{"formula": "Cu3ZnO4", "sg": "Cmmm", "xc": "MACE-MPA-0 (machine-learned potential)", "remark": "without LO-TO splitting", "top optical phonon [cm-1]": 462}
{"formula": "BiSbO4", "sg": "I41/a", "xc": "PET-OMAD-S (machine-learned potential)", "remark": "without LO-TO splitting", "top optical phonon [cm-1]": 670, "measured": "BiSbO4 (C2/c): highest zone-centre phonon = 783 cm⁻¹ (powder, Raman)"}
{"formula": "Mg2ZrSnO6", "sg": "I4/m", "xc": "MACE-MPA-0+D3(BJ) (machine-learned potential)", "remark": "without LO-TO splitting", "top optical phonon [cm-1]": 885}
{"formula": "half-Heusler TiPtGe", "xc": "PET-OMat-S (machine-learned potential)", "remark": "without LO-TO splitting", "top optical phonon [cm-1]": 234}
{"formula": "CdNiS2", "sg": "R3m", "xc": "PET-OMat-S (machine-learned potential)", "remark": "without LO-TO splitting", "top optical phonon [cm-1]": 334}
{"formula": "TlCuO", "sg": "Cmcm", "xc": "SevenNet-0 (machine-learned potential)", "remark": "doubtful: it relaxed to a cell whose proportions differ from the given one's by over 8%; without LO-TO splitting", "top optical phonon [cm-1]": 593}
{"formula": "In2GaAl3N6", "sg": "P3m1", "xc": "r2SCAN meta-GGA", "remark": "without LO-TO splitting", "top optical phonon [cm-1]": 830}
{"formula": "PdTe2", "sg": "P-3m1", "case": "on the lattice of NiTe2", "xc": "rev-vdW-DF2", "remark": "without LO-TO splitting", "top optical phonon [cm-1]": 192}
{"formula": "BiSb3SeTe5", "sg": "R3m", "xc": "MACE-MPA-0+D3(BJ) (machine-learned potential)", "remark": "without LO-TO splitting", "top optical phonon [cm-1]": 181}
{"formula": "Ge11C", "sg": "P3m1", "xc": "DFT (PBE)", "remark": "without LO-TO splitting", "top optical phonon [cm-1]": 584}
{"formula": "La2ScAlO6", "sg": "P4/mmm", "case": "at 2.5 GPa", "xc": "PET-MAD-S 1.6 (machine-learned potential)", "remark": "without LO-TO splitting", "top optical phonon [cm-1]": 750}
{"formula": "KCdSb", "sg": "P4/nmm", "xc": "SevenNet-0+D3(BJ) (machine-learned potential)", "remark": "without LO-TO splitting", "top optical phonon [cm-1]": 131}